First-principles data

According to v2-sregTM, pentaerythritol (C5H12O4) has an electron effective mass of 0.84 electron masses.
As measured, CaH2 (Pnma) has a formation enthalpy of -186.2 kJ/mol (298 K). At the DFT (LDA) level, tetragonal CaH2 in P4_2/mnm shows a formation energy of -0.6 eV per atom.
According to r2SCAN+rVV10, C4Cl3CoO4Si in R3 has a volume of 18 Å³ per atom.
At the MACE-MPA-0+D3(BJ) (machine-learned potential) level, monoclinic C12H12S4 in P2_1/c (at 4 GPa) (remark: without LO-TO splitting) shows a highest zone-center phonon of 3042 cm⁻¹.
According to optB88-vdW, triclinic Sr2Se3 in P-1 has a volume of 31 Å³ per atom.
According to OFR2, GeSiC2 in R3m (remark: doubtful: it includes the strain energy of another functional's geometry) has a formation energy of 0.6 eV per atom.
According to HSE06+D3, monoclinic C20H14S2 in P2_1/c has a lattice constant a of 14.12 Å, a lattice constant b of 7.506 Å, a lattice constant c of 7.006 Å, a density of 1.445 g/cm³, a mean distance to the nearest neighbour of 1.202 Å and a β of the conventional cell of 99.59 °.
At the PET-OMAD-S (machine-learned potential) level, tetragonal YAu4Li2 in I4/mmm shows a volume of 18 Å³ per atom.
According to DFT-PBEsol, monoclinic GaAl2P3 in Cc (-2% uniaxial strain along [100]) has a volume of 20 Å³ per atom.
At the Stillinger-Weber (force field) level, HgZn3S4 in R3m shows an elastic constant C44 of 21.48 GPa, a Poisson's ratio (Hill average) of 0.361, a longitudinal speed of sound in a polycrystal of 4.742 km/s, a transverse speed of sound in a polycrystal of 2.210 km/s and an elastic Debye temperature of 268.3 K.
According to DFT-PBEsol, hexagonal MgPtO3 in P6_322 (remark: without LO-TO splitting) has a highest zone-center phonon of 609 cm⁻¹.
At the DFT (LDA) level, Cr3GaTiSe8 in R3m (spins parallel) shows a theoretical band gap of 0.0 eV.
At the DFT-r2SCAN level, trigonal TaSiC2 in P3m1 (-1.6% biaxial strain in the (0001) plane) shows a lattice constant a of 3.171 Å, a lattice constant c of 27.61 Å, a density of 8.049 g/cm³, a mean distance to the nearest neighbour of 1.949 Å, a shortest distance from Ta to its first shell of neighbours of 2.026 Å and a longest distance from Ta to its first shell of neighbours of 2.215 Å.
At the DFT (LDA) level, orthorhombic PbCl2 shows a hole mass (harmonic mean over directions) of 2.085 m_e.
At the SevenNet-0 (machine-learned potential) level, orthorhombic Ni5B2 in Cmmm shows a formation energy of -0.2 eV per atom.
According to rev-vdW-DF2, trigonal Sn2VSSe5 in P3m1 has a theoretical band gap of 0.0 eV.
According to GFN1-xTB (tight binding), 4H-Ge in P63/mmc (+2% uniaxial strain along [0001]) has an energy relative to the unstrained cell of 3.166 meV/atom and a uniaxial stress, positive in tension of 2.028 GPa.
According to PET-OMat-S (machine-learned potential), monoclinic MgRh6Pd in C2/m has a bulk modulus of 198 GPa.
At the DFT-r2SCAN level, rhombohedral NaBrF2 in R-3m (at 10 GPa) shows a theoretical band gap of 1.2 eV.
At the DFT-PBEsol level, trigonal Pb3TaHf2O9 in P-3m1 shows a formation energy of -2.5 eV per atom.
At the MACE-MPA-0 (machine-learned potential) level, monoclinic Ir3Pt2Ni in C2/m (remark: without LO-TO splitting) shows a highest zone-center phonon of 212 cm⁻¹.
As measured, C14H10 (P21) has a = 8.458, b = 6.164, c = 9.482 Å (synchrotron powder X-ray diffraction, on the paper's own axes). At the r2SCAN+D3(BJ) level, phenanthrene (C14H10) shows a lattice constant b of 5.900 Å, a lattice constant c of 9.260 Å, a density of 1.307 g/cm³, a mean distance to the nearest neighbour of 1.137 Å, a β of the conventional cell of 96.85 ° and a shortest distance from H to its first shell of neighbours of 1.080 Å.
According to MACE-MPA-0 (machine-learned potential), trigonal FeSb2O6 in P-31c has a volume of 12 Å³ per atom.
At the DFT-HSE06 level, orthorhombic ordered PbS0.25Se0.75 in Cmmm shows a theoretical smallest direct gap of 0.767 eV.
According to DFT-r2SCAN, rhombohedral LaPb2BiO6 in R-3 has a hole mass (harmonic mean over directions) of 2.309 m_e.
According to DFT-r2SCAN, tetragonal LiIn5S4Se4 in P-42m (-2% uniaxial strain along [110]) has a mean transverse strain of 0.560 %.
At the DFT-PBEsol level, Sc2PbSb in Cmcm (remark: without LO-TO splitting) shows a highest zone-center phonon of 229 cm⁻¹.
At the GFN1-xTB (tight binding) level, rhombohedral ordered In0.2Ga0.2Al0.6P in R3m (+3.6% biaxial strain in the (0001) plane) shows an energy relative to the unstrained cell of 23.68 meV/atom and a mean in-plane stress, positive in tension of 4.430 GPa.
According to DFT-HSE06, Ni2In-type Cu2In has a density of states within about 0.2 eV of the Fermi level of 0.145 states/eV per atom.
According to TPSS, a 2D sheet of Sb2S3 (-0.8% uniaxial strain along a shortest lattice vector) has an electron affinity of 4.0 eV.
According to DFT-PBEsol, tetragonal Ti3Pd5 in P4/mmm has a volume of 15 Å³ per atom.
At the DFT-PBEsol level, hexagonal La3Pt2AuIn3 in P-62m shows a density of states within about 0.2 eV of the Fermi level of 0.656 states/eV per atom.